DFT results

Task: estimate the PBEsol result for ordered W0.8Mo0.2 (R-3m) ((0001) in-plane biaxial strain of -1%).
Answer: lattice constant a 4.408 Å, lattice constant c 13.77 Å, density 17.88 g/cm³, mean distance to the nearest neighbour 2.705 Å, shortest distance from W to its first shell of neighbours 2.705 Å and longest distance from W to its first shell of neighbours 2.756 Å

Task: estimate the PBE result for Al7P3As4 (C2) (+2% biaxial strain in the (001) plane).
Answer: lattice constant a 12.84 Å, lattice constant b 5.746 Å, lattice constant c 8.765 Å, density 3.013 g/cm³, mean distance to the nearest neighbour 2.432 Å and shortest distance from As to its first shell of neighbours 2.483 Å

In the lab, unstrained Li2GeTeO6 (R3) shows a = 5.008, c = 14.342 Å (diffraction).
Task: estimate the PBE result for Li2GeTeO6 (R3) (+1% biaxial strain in the (0001) plane).
Answer: lattice constant a 5.111 Å, lattice constant c 13.17 Å, density 5.186 g/cm³, mean distance to the nearest neighbour 1.937 Å, shortest distance from Li to its first shell of neighbours 1.995 Å and longest distance from Li to its first shell of neighbours 2.223 Å

Experiment gives unstrained ZrO2 (tetragonal, P42/nmc) a = 5.11 Å (face-centred fluorite-type cell) and a density of 6.1 g/cm³.
Task: estimate the PBE result for ZrO2 (P42/nmc) (+0.5% uniaxial strain along [110]).
Answer: lattice constant a 3.628 Å, lattice constant c 5.279 Å, density 5.890 g/cm³, mean distance to the nearest neighbour 2.079 Å, shortest distance from O to its first shell of neighbours 2.079 Å and longest distance from O to its first shell of neighbours 2.079 Å

Q: What does PBEsol give for TiTaO4 (Cmmm) ((100) in-plane biaxial strain of -1%)?
A: The lattice constant a is 6.642 Å, the lattice constant b is 6.680 Å, the lattice constant c is 2.954 Å, the density is 7.420 g/cm³, the mean distance to the nearest neighbour is 1.982 Å and the shortest distance from Ti to its first shell of neighbours is 1.975 Å.

Q: What does PBEsol give for ordered Mo0.5W0.5B4 (C2/m) (-1.2% [001] uniaxial strain)?
A: The lattice constant a is 7.619 Å, the lattice constant b is 2.956 Å, the lattice constant c is 7.508 Å, the density is 7.279 g/cm³, the mean distance to the nearest neighbour is 1.855 Å and the shortest distance from B to its first shell of neighbours is 1.770 Å.

Task: estimate the PBEsol result for NaCu3O2 (R-3m) (remark: doubtful).
Answer: lattice constant a 6.002 Å

In experiments on WN (hexagonal, P-6m2) at ambient pressure, the density is 15940 kg/m³. In experiments on WN (hexagonal, WC type (Bh), P-6m2), a = 2.893, c = 2.826 Å (possibly oxygen-containing).
Task: estimate the PBE result for delta-WN (P-6m2) (at 16 GPa).
Answer: lattice constant a 2.826 Å, lattice constant c 2.874 Å, density 16.53 g/cm³, mean distance to the nearest neighbour 2.174 Å, shortest distance from W to its first shell of neighbours 2.174 Å and longest distance from W to its first shell of neighbours 2.174 Å

Q: What does PBEsol give for FeCo3PtNi3 (P-4m2) (+0.8% uniaxial strain along [001])?
A: The lattice constant a is 3.563 Å, the lattice constant c is 7.030 Å, the density is 11.24 g/cm³, the mean distance to the nearest neighbour is 2.475 Å, the shortest distance from Pt to its first shell of neighbours is 2.519 Å and the longest distance from Pt to its first shell of neighbours is 2.546 Å.

Task: estimate the PBEsol result for Na2F3 (R-3c).
Answer: lattice constant a 5.957 Å, density 2.421 g/cm³ and mean distance to the nearest neighbour 2.254 Å

Task: estimate the PBE+D3(BJ) result for In2PBr (R3m).
Answer: lattice constant a 4.204 Å, lattice constant c 25.21 Å, density 4.396 g/cm³ and mean distance to the nearest neighbour 2.713 Å

Q: What does PBEsol give for Ba2TiSnO6 (Amm2) (+0.8% [100] uniaxial strain)?
A: The lattice constant a is 8.107 Å, the lattice constant b is 5.756 Å, the lattice constant c is 5.777 Å, the density is 6.619 g/cm³, the mean distance to the nearest neighbour is 2.123 Å and the shortest distance from Sn to its first shell of neighbours is 2.036 Å.

Q: What does PBE give for FePtNi3 (I4mm)?
A: The lattice constant a is 2.619 Å, the lattice constant c is 17.76 Å, the density is 11.64 g/cm³, the mean distance to the nearest neighbour is 2.529 Å, the shortest distance from Fe to its first shell of neighbours is 2.508 Å and the longest distance from Fe to its first shell of neighbours is 2.619 Å.

Q: What does PBE+D3(BJ) give for AlB7N8 (Cmm2) (-3% [001] uniaxial strain)?
A: The lattice constant a is 5.241 Å, the lattice constant b is 12.91 Å, the lattice constant c is 4.344 Å, the density is 2.426 g/cm³, the mean distance to the nearest neighbour is 1.445 Å and the shortest distance from N to its first shell of neighbours is 1.376 Å.

Task: estimate the PBE+D3(BJ) result for BiVS4 (P-6m2) (spin-polarized, FM).
Answer: lattice constant a 3.414 Å, lattice constant c 11.88 Å, density 5.373 g/cm³ and mean distance to the nearest neighbour 2.567 Å

Task: estimate the LDA result for ordered In0.5Ga0.25Al0.25As (R3m) (-1.5% [0001] uniaxial strain).
Answer: lattice constant a 4.141 Å, lattice constant c 39.86 Å, density 5.269 g/cm³, mean distance to the nearest neighbour 2.483 Å, shortest distance from Al to its first shell of neighbours 2.431 Å and longest distance from Al to its first shell of neighbours 2.491 Å